DFT results

| formula | space group | functional | remark | mean atomic volume [Å3/atom] | experiment |
|---|---|---|---|---|---|
| alpha-RuI3 | R-3 | r²SCAN+rVV10 | - | 32 | - |
| InAl2P3 | Cc | PET-OMAD-S (machine-learned potential) | - | 22 | - |
| Sr5Nb3VO15 | P3m1 | DFT-r2SCAN | - | 13 | - |
| Ag2Al | Fmmm | DFT-PBEsol | doubtful | 16 | - |
| Ti2IrO5 | C2/m | DFT-r2SCAN | - | 12 | - |
| RaSb2O6 | P-31m | DFT-r2SCAN | - | 16 | - |
| TlSe-type KInS2 | I4/mcm | DFT-PBEsol | - | 25 | KInS2 (C2/c): volume = 27.91 Å³/atom (diffraction) |
| Os4Sb4Te3S | P1 | PET-MAD-S 1.6 (machine-learned potential) | - | 22 | - |